DFT results

compound & symmetry & system & measured & method & remark & result \\
\hline
a-C:H with 36 at.% H (modeled as C₉₆H₅₄) & - & one H2O molecule, at rest in the lowest-energy site of one cell, centered 2.55 Å from the nearest atom of the pristine glass, shortest H–H contact 2.18 Å & - & r2SCAN+rVV10 & the glass is a bond-switching model; for the intact gas, which may also react with the glass & harmonic wavenumber of the guest with the glass held still (7th highest mode) 150 cm-1; harmonic wavenumber of the guest with the glass held still (8th highest mode) 100 cm-1; harmonic wavenumber of the guest with the glass held still (9th highest mode) 70 cm-1 \\
diamond cubic silicon & - & point defect Cl_Si & - & r2SCAN with HSE06 band edges & - & transition level above valence band (+1/0) 0.80 eV; transition level below conduction band (+1/0) 0.34 eV \\
hydroxylated monoclinic ZrO₂(1̄11) facet bearing 4.5 bridging OH groups per square nanometer & - & reaction O-[C3H9Si]* + Ru(EtCp)2 → O-Ru(EtCp)* + [C3H9Si]EtCp (Ru(EtCp)2 = bis(ethylcyclopentadienyl)ruthenium) at a full inhibitor layer of (dimethylamino)trimethylsilane (bound by SiMe3(NMe2) + H* → SiC3H9* + C2H7N; 3.0 per nm²), A = 1.33 nm², P = 10 Pa & - & transition-state theory on r2SCAN+rVV10 & not checked against measurements; from a constrained structure, not a true saddle; the final products' energy is unknown; with estimated vibrations & log10 of the net rate per site in s⁻¹, ignoring competing reactions (150 °C) -71.7; log10 of the net rate per site in s⁻¹, ignoring competing reactions (250 °C) -58.4; log10 of the net rate per site in s⁻¹, ignoring competing reactions (350 °C) -49.3 \\
a-In–Ga–Zn–O with cation ratio In:Ga:Zn = 5:1:3 & - & In atom (bonded to 6 O; 3.01 Å from the defect) at an O vacancy holding one H (charge +1; as H on metal; the missing O was bonded to 3 In and 1 Zn; nearest metals Zn at 1.6 Å, In at 2.1 Å, In at 2.6 Å, Zn at 3.0 Å and In at 3.0 Å) & - & r²SCAN & such values missed their lab check, which had only other elements; a learned potential made the glass & quadrupole coupling C_Q of ¹¹⁵In 189 MHz; field-gradient asymmetry η 0.81 \\
t-ZrO₂ (101) slab in vacuum (P42/nmc, 6 cation layers) & - & indexed on a 3.6 × 3.6 × 5.2 Å cell, bare, doped with 1 Ti for Zr per 45 Å² cell, dopants in the second cation layer & - & r2SCAN+rVV10 & not checked against measurements & solution energy (taking up rutile TiO2 and giving off monoclinic ZrO2) 0.185 eV per Ti; change on doping in the vacuum-level step (face near the dopants minus far face) 0.00 eV \\
clean a-InGaZnO₄ slab & - & C atom (bonded to 3 H and C; 0.2 Å above the adsorbate-free surface's top heavy atom; one of 2 alike) of intact adsorbed InEt3, coverage 0.86 × 10¹⁴ cm⁻² & - & r2SCAN+rVV10 & one small patch, and a learned potential made the glass; at best metastable, as a reacted form is lower & bond length C-H 1.10 Å; bond length C-C 1.53 Å \\
CHNH* → CNH* + H* on the Si-terminated tetragonal MoSi₂(112) surface & - & - & - & harmonic transition-state theory on r2SCAN+rVV10//rev-vdW-DF2 & the same calculation in rev-vdW-DF2 missed its lab check on barriers & log10 of the forward rate constant in s⁻¹ (200 °C) 1.6; log10 of the forward rate constant in s⁻¹ (300 °C) 3.6; log10 of the forward rate constant in s⁻¹ (400 °C) 5.1; log10 of the backward rate constant in s⁻¹ (300 °C, per site at unit coverages) 2.0 \\
a shorted capacitor of polar (Pca21) Hf0.5Zr0.5O2 (111) between Ru(0001) electrodes & - & 6 cation planes thick, ordered alloy, hcp Ru strained to fit the film, abrupt single-domain model, polarization counted from cubic fluorite, with 1/2 O added and 1/2 H added for each outermost cation at its top interface, polarized away from the top interface & - & LDA on r2SCAN+rVV10 geometries & not checked against measurements & shift of the top interface's electron barrier from the stoichiometric interface's 0.44 eV \\
Ba3Pb5 & Cmcm & r2SCAN structure, axes b < a < c & - & GGA-PBEsol & - & ballistic conductance per area (across the (001) plane) 0.196 ×10¹⁵ S/m²; ballistic conductance per area (across the (100) plane) 0.173 ×10¹⁵ S/m²; ballistic conductance per area (across the (010) plane) 0.205 ×10¹⁵ S/m²; ballistic conductance per area (across the (110) plane) 0.200 ×10¹⁵ S/m²; ballistic conductance per area (across the (101) plane) 0.181 ×10¹⁵ S/m²; ballistic conductance per area (across the (011) plane) 0.206 ×10¹⁵ S/m² \\
Co (cobalt) & Fm3̄m & freestanding 0.8-nm-thick (111)-oriented thin film, d = 4 ML, current parallel to [12̄1], T = 300 K & - & RPBE on rescaled PBEsol geometries & not checked against measurements; a lower magnetic state may have been missed & ballistic conductance per width 11.7 G₀/nm; ballistic conductance per cross-sectional area 1.10 ×10¹⁵ S/m²; ratio to the bulk's ballistic conductance per area 0.692; ratio to the bulk's conductivity (at the same constant relaxation time) 0.878; share of the ballistic conductance in the majority spin channel 45 % \\
polar orthorhombic (Pca21) Hf0.5Zr0.5O2 with La on 6.25% of the cation sites and compensating vacancies on 1.56% of the O sites & - & (001) film at +1% biaxial strain, one quasi-random Hf15Zr15La2O63 cell, single domain, axis 1 the long one and 3 along the polarization as counted from fluorite & - & GGA-PBEsol & not checked against measurements & elastic constant C44 79 GPa; elastic constant C55 68 GPa; elastic constant C66 98 GPa \\
amorphous oxide of Ga and Zn in the atomic ratio 5:1 & - & Ga atom (neighbours O at 1.92, 1.94, 1.96, 2.01 and 2.02 Å; nearest metal Ga at 3.00 Å; 3.81 Å from the defect) at an O vacancy (charge +1; the missing O was bonded to 2 Ga and 1 Zn; nearest metals Ga at 1.6 Å, Ga at 1.7 Å, Zn at 2.2 Å, Ga at 2.9 Å and Ga at 3.2 Å) & - & LAK on r2SCAN geometries & a learned potential made the glass; this form is never the stable one in HSE06 & net s spin on the atom (in its PAW sphere) 0.003 electrons; net p spin on the atom (in its PAW sphere) 0.002 electrons; net d spin on the atom (in its PAW sphere) 0.001 electrons \\
bare Nb(110) surface & - & reaction SiMe3(NMe2) → SiMe3* + NMe2* (dissociative adsorption), A = 1.23 nm² per surface cell & - & rev-vdW-DF2//r2SCAN+rVV10 & not checked against measurements; its electronic state is in doubt & adsorption energy before reaction (negative if bound) -0.93 eV \\
TiN (titanium nitride) & Fm3̄m & at a constant hydrostatic pressure of 8 GPa & TiN (rock salt, Fm-3m) at ambient pressure: a = 4.24 Å (300 K) & RPBE & - & lattice constant a 4.232 Å \\
amorphous Al₂O₃ film surface with an areal OH density of 7.2/nm² & - & reaction O-H* + Hf(NMe2)4 → O-Hf(NMe2)3* + HNMe2 (Hf(NMe2)4 = tetrakis(dimethylamido)hafnium) at a full inhibitor layer of ethanol (bound by EtOH + OH* → C2H5O* + H2O; 5.4 per nm²), less one molecule per cell,, A = 1.11 nm² per cell & - & rev-vdW-DF2//r2SCAN+rVV10 & not checked against measurements; one patch of a glass that a learned potential made; the slab has a lower form & reaction energy (from the separated reactants to the adsorbed products) -0.08 eV; reaction energy (from the separated reactants to the separated products) 0.35 eV \\
anatase TiO2 with 3 Zr for Ti in 8 formula units & - & one quasi-random cell, stress-free, space group P2, the ideal anatase cell's axes a ≤ b & - & LDA & the same calculation in r2SCAN+rVV10 missed its lab check & soft-mode frequency along a 38 cm-1; soft-mode frequency along b 38 cm-1; soft-mode frequency along c 299 cm-1; soft-mode share of the ionic permittivity along a 0.21; soft-mode share of the ionic permittivity along b 0.21; soft-mode share of the ionic permittivity along c 0.39 \\
4H-silicon carbide & P6₃mc & point defect Siᵢ, total magnetization (μB): 1 for q = +3, 0 for q = +2 & - & r²SCAN & one charge is never the lowest (negative U); such barriers missed their lab check, and real ones can be far lower & Marcus capture barrier (electron capture at charge +3) 2.21 eV; classical capture barrier from the configuration-coordinate curves (hole capture at charge +2) 0.02 eV; Marcus capture barrier (hole capture at charge +2) 0.02 eV \\
t-Hf₀.₅Zr₀.₅O₂ (100) slab in vacuum (P42/nmc, 8 cation layers) & - & indices for lattice parameters 3.6, 3.6 and 5.2 Å, cation planes alternately Hf and Zr, ε_biaxial = -3%, pristine surfaces & - & r2SCAN on r2SCAN+rVV10 geometries & not checked against measurements & energy of the equally strained crystal that it was cut from relative to the bulk monoclinic (P21/c) phase without strain 143.6 meV per cation \\
monolayer of GeSe isostructural with SnS & - & +4% uniaxial zigzag strain, no in-plane Poisson relaxation, optimization started from the polar phase & - & PBEsol with spin-orbit coupling & not checked against measurements; another form is lower than the polar one & valence band maximum relative to the vacuum above (at 0.75 of the way from Γ to Y) -4.707 eV; conduction band minimum relative to the vacuum above (at 0.80 of the way from Γ to X) -3.716 eV \\
SiH2(NHtBu)2 adsorbed on fluorinated β-Ga2O3(010), with 2.9 terminal F and 8.7 bridging F per nm² & - & molecular adsorption, coverage 0.49 nm⁻² & - & rev-vdW-DF2//r2SCAN+rVV10 & not checked against measurements; the surface is metastable, as it has a lower form; at best metastable, as a reacted form is lower in r2SCAN+rVV10; a bond of the surface opens & adsorption energy (negative if bound) -2.03 eV \\
t-phase ZrO₂ (P42/nmc) with 6.25% Sc (cation-site basis) and 1.56% compensating O vacancies (O-site basis) & - & polar-phase (111) in-plane lattice, ε_∥ = -3%, this phase in its lowest-energy epitaxial orientation, single quasirandom Zr₃₀Sc₂O₆₃ supercell & - & r2SCAN+rVV10 & the tetragonal cell is distorted, and is tetragonal only on average & effective coordination number of Sc 6.0; mean bond length of Sc 2.134 Å; effective coordination number of Zr 6.4; mean bond length of Zr 2.137 Å; effective coordination number of O 3.3; mean bond length of O 2.138 Å \\
gas-phase dissociative electron attachment e⁻ + EtOH → CH3CHOH⁻ + H & - & parent molecule: ethanol & - & r2SCAN-D4//ωB97X-D3(BJ) & not checked against measurements & thermochemical threshold energy at 0 K 4.24 eV \\
bare Cu(111) surface & - & tricarbonyl(trimethylenemethane)ruthenium adsorbed on a full inhibitor layer of butylphosphonic acid (bound by BuPO3H2 → PC4H10O3* + ½ H2; 5.4 per nm²), A = 1.48 nm² per cell & - & r2SCAN+rVV10 & not checked against measurements & molecular adsorption energy (negative if bound) -0.38 eV \\
oxygen vacancy (V_O) in amorphous indium gallium zinc oxide with In:Ga:Zn = 3:2:1 & - & sample #7, 174 atoms & - & HISS + transition-state theory with r2SCAN prefactors & a learned potential made the glass; not checked against measurements & log10 of the defect's diffusivity in cm²/s (at 100 °C, Fermi level at the conduction band minimum, with trapping at charge 0) -21.8; log10 of the defect's diffusivity in cm²/s (at 200 °C, Fermi level at the conduction band minimum, with trapping at charge 0) -17.4; log10 of the defect's diffusivity in cm²/s (at 300 °C, Fermi level at the conduction band minimum, with trapping at charge 0) -14.5; log10 of the defect's diffusivity in cm²/s (at 400 °C, Fermi level at the conduction band minimum, with trapping at charge 0) -12.5 \\